crystal & space group & system & functional & result & lab value \\
\hline
BiNaO6Sn2 & P4mm, tetragonal & - & DFT (PBE) & density ρ 6.702 g cm⁻³; average nearest-neighbour interatomic distance 2.128 Å; a-axis lattice constant 5.820 Å; c lattice constant 4.135 Å; mean Sn-site bond distance (CN = 6) 2.075 Å & - \\
HfZr2S6 & P-3m1 & - & DFT (PBE) & density ρ 5.022 g cm⁻³; average nearest-neighbour interatomic distance 2.695 Å; a-axis lattice constant 4.419 Å; c lattice constant 10.82 Å; mean S-site bond distance (CN = 4) 2.706 Å & - \\
Cu2GeSe3 & Cm, monoclinic & - & DFT (PBEsol) & density ρ 5.621 g cm⁻³; average nearest-neighbour interatomic distance 2.371 Å; a-axis lattice constant 6.870 Å; cell length b 11.81 Å; c lattice constant 6.756 Å; β (conventional cell) 109.7 ° & Cu2GeSe3 (Imm2): density 5.57 g/cm³ \\
HfO6SiSr2 & Fm-3m, cubic & - & r2SCAN meta-GGA & density ρ 6.847 g cm⁻³; average nearest-neighbour interatomic distance 2.018 Å; a-axis lattice constant 7.739 Å; mean Si-site bond distance (CN = 6) 1.806 Å & - \\
rocksalt AsIn & - & - & DFT (PBEsol) & density ρ 6.969 g cm⁻³; average nearest-neighbour interatomic distance 2.828 Å; a-axis lattice constant 5.655 Å; mean As-site bond distance (CN = 6) 2.828 Å & AsIn (cubic, F-43m): density 5.67 g/cm³ (298 K) \\
HfO6Sr2Zr & P4/mcc, tetragonal & - & DFT (PBEsol) & density ρ 6.592 g cm⁻³; average nearest-neighbour interatomic distance 2.180 Å; a-axis lattice constant 5.730 Å; c lattice constant 8.301 Å & - \\
O6Pb2SnTi & R3m, rhombohedral & - & DFT (PBEsol) & density ρ 8.662 g cm⁻³; average nearest-neighbour interatomic distance 2.073 Å; a-axis lattice constant 5.669 Å; c lattice constant 13.99 Å; mean Sn-site bond distance (CN = 6) 2.064 Å & - \\
NbTiAlC & P-6m2 & - & DFT (PBEsol) & density ρ 5.372 g cm⁻³; average nearest-neighbour interatomic distance 2.302 Å; a-axis lattice constant 3.049 Å; c lattice constant 27.61 Å & - \\
InZn & Pmma, orthorhombic & - & DFT (PBE) & density ρ 6.861 g cm⁻³; average nearest-neighbour interatomic distance 2.861 Å; a-axis lattice constant 5.448 Å; cell length b 3.414 Å; c lattice constant 4.689 Å; mean In-site bond distance (CN = 12) 3.166 Å & - \\
CuCdS2 & C2/m & - & DFT (PBEsol) & density ρ 5.385 g cm⁻³; average nearest-neighbour interatomic distance 2.365 Å; a-axis lattice constant 7.212 Å; cell length b 3.448 Å; c lattice constant 6.315 Å; β (conventional cell) 109.5 ° & - \\
CTiW & R3m, rhombohedral & - & DFT (PBE) & density ρ 10.56 g cm⁻³; average nearest-neighbour interatomic distance 2.111 Å; a-axis lattice constant 3.025 Å; c lattice constant 14.50 Å; mean W-site bond distance (CN = 3) 2.117 Å & - \\
AlIn3O6 & R3 & - & DFT (PBEsol) & density ρ 6.710 g cm⁻³; average nearest-neighbour interatomic distance 1.996 Å; a-axis lattice constant 5.337 Å; c lattice constant 14.07 Å; mean In-site bond distance (CN = 6) 2.194 Å & - \\
SbSn3 & Pmmm, orthorhombic & - & DFT (PBEsol) & density ρ 7.070 g cm⁻³; average nearest-neighbour interatomic distance 3.039 Å; a-axis lattice constant 4.234 Å; cell length b 4.360 Å; c lattice constant 6.081 Å; mean Sn-site bond distance (CN = 6) 3.039 Å & - \\
O6Pb2SnZr & Cm, monoclinic & - & DFT (PBE) & density ρ 8.121 g cm⁻³; average nearest-neighbour interatomic distance 2.128 Å; a-axis lattice constant 5.963 Å; cell length b 5.914 Å; c lattice constant 8.354 Å; β (conventional cell) 90.97 ° & - \\
AlGa2In3Sb6 & P3m1, trigonal & - & DFT (PBEsol) & density ρ 5.416 g cm⁻³; average nearest-neighbour interatomic distance 2.713 Å; a-axis lattice constant 4.461 Å; c lattice constant 22.09 Å; mean Sb-site bond distance (CN = 4) 2.743 Å & - \\
Ba2RuTaO6 & Fm-3m & - & DFT (PBE) & density ρ 7.955 g cm⁻³; average nearest-neighbour interatomic distance 2.194 Å; a-axis lattice constant 8.168 Å; mean Ru-site bond distance (CN = 6) 2.071 Å & - \\
Ag3SbSe3 & R3c, rhombohedral & - & DFT (PBE) & density ρ 6.237 g cm⁻³; average nearest-neighbour interatomic distance 2.573 Å; a-axis lattice constant 11.53 Å; c lattice constant 9.462 Å; mean Sb-site bond distance (CN = 3) 2.651 Å & - \\
CdMgTe4Zn2 & Pm, monoclinic & - & DFT (PBE) & density ρ 5.019 g cm⁻³; average nearest-neighbour interatomic distance 2.715 Å; a-axis lattice constant 7.412 Å; cell length b 4.482 Å; c lattice constant 7.747 Å; β (conventional cell) 90.01 ° & - \\
C3HfNbTa & P-3m1, trigonal & 33% unlike-species pairs, P-3m1 ordering & DFT (PBE) & density ρ 11.62 g cm⁻³; average nearest-neighbour interatomic distance 2.253 Å; a-axis lattice constant 3.202 Å; c lattice constant 15.72 Å & - \\
S5SeSn2Zr & P3m1, trigonal & - & r²SCAN+D3(BJ) & density ρ 4.473 g cm⁻³; average nearest-neighbour interatomic distance 2.585 Å; a-axis lattice constant 3.690 Å; c lattice constant 17.88 Å; mean Zr-site bond distance (CN = 6) 2.567 Å & - \\
AlBGa4P6 & Cm, monoclinic & - & DFT (PBEsol) & density ρ 3.745 g cm⁻³; average nearest-neighbour interatomic distance 2.225 Å; a-axis lattice constant 13.96 Å; cell length b 3.720 Å; c lattice constant 8.918 Å; β (conventional cell) 105.7 ° & - \\
γ-GeTe & - & - & rev-vdW-DF2 & density ρ 6.152 g cm⁻³; average nearest-neighbour interatomic distance 2.908 Å; a-axis lattice constant 11.99 Å; cell length b 4.228 Å; c lattice constant 4.263 Å; mean Te-site bond distance (CN = 3) 2.920 Å & GeTe (R3m): density 6.2 g/cm³ (approximate) \\
C6PbSi5 & P31m, trigonal & - & DFT (PBEsol) & density ρ 5.107 g cm⁻³; average nearest-neighbour interatomic distance 1.912 Å; a-axis lattice constant 5.496 Å; c lattice constant 5.216 Å; mean Pb-site bond distance (CN = 4) 2.223 Å & - \\
zincblende BP & F-43m, cubic & (001) plane strained biaxially by +3% & DFT (PBEsol) & density ρ 2.871 g cm⁻³; average nearest-neighbour interatomic distance 1.988 Å; shortest B–neighbor distance in the first coordination shell 1.988 Å; largest B–ligand distance in the first coordination shell 1.988 Å; out-of-plane strain normal to (001) -1.406 % & unstrained BP (sphalerite, F-43m): density 2.97 g/cm³ (theoretical (X-ray) density) \\
GeO6Ti2 & C222, orthorhombic & - & DFT (PBE) & density ρ 2.536 g cm⁻³; average nearest-neighbour interatomic distance 1.784 Å; a-axis lattice constant 5.702 Å; cell length b 9.760 Å; c lattice constant 6.221 Å; mean Ti-site bond distance (CN = 4) 1.818 Å & - \\
zinc-blende GaAs & F-43m & - & DFT (PBEsol) & density ρ 5.300 g cm⁻³; average nearest-neighbour interatomic distance 2.451 Å; a-axis lattice constant 5.660 Å; mean As-site bond distance (CN = 4) 2.451 Å & density 5.32 g/cm³ (zincblende, 300 K), a = 5.653 Å (zincblende, 300 K) \\
zincblende InP & F-43m, cubic & (001) plane strained biaxially by -1% & DFT (PBE) & density ρ 4.607 g cm⁻³; average nearest-neighbour interatomic distance 2.575 Å; shortest P–neighbor distance in the first coordination shell 2.575 Å; largest P–ligand distance in the first coordination shell 2.575 Å; out-of-plane strain normal to (001) 1.047 % & unstrained InP (zincblende, F-43m): density 4.789 g/cm³ \\
MgSn3S4 & Pmm2 & at 4.5 GPa & rev-vdW-DF2 & density ρ 4.882 g cm⁻³; average nearest-neighbour interatomic distance 2.666 Å; mean S-site bond distance (CN = 4) 2.751 Å & - \\
Sn2W2S7Se & Pm & - & PBE+D3(BJ) & density ρ 6.171 g cm⁻³; average nearest-neighbour interatomic distance 2.410 Å; a-axis lattice constant 6.663 Å; cell length b 3.389 Å; c lattice constant 10.83 Å; β (conventional cell) 90.85 ° & - \\
S3TeTi2 & P3m1, trigonal & - & rev-vdW-DF2 & density ρ 4.220 g cm⁻³; average nearest-neighbour interatomic distance 2.496 Å; a-axis lattice constant 3.407 Å; c lattice constant 25.02 Å; mean Ti-site bond distance (CN = 6) 2.533 Å & - \\
CuAl3 & Pm-3m & - & DFT (PBEsol) & density ρ 4.060 g cm⁻³; average nearest-neighbour interatomic distance 2.754 Å; a-axis lattice constant 3.895 Å; smallest separation between any copper atom and another atom 2.754 Å & - \\
Bi2CaMg2 & P-3m1, trigonal & - & DFT (PBEsol) & density ρ 5.711 g cm⁻³; average nearest-neighbour interatomic distance 2.986 Å; a-axis lattice constant 4.732 Å; c lattice constant 7.598 Å; mean Ca-site bond distance (CN = 6) 3.274 Å & density 5.8 g/cm³ (Al2CaSi2 type, direct density measurement), a = 4.733, c = 7.678 Å (CaAl2Si2 type, trigonal, 300 K, neutron powder diffraction) \\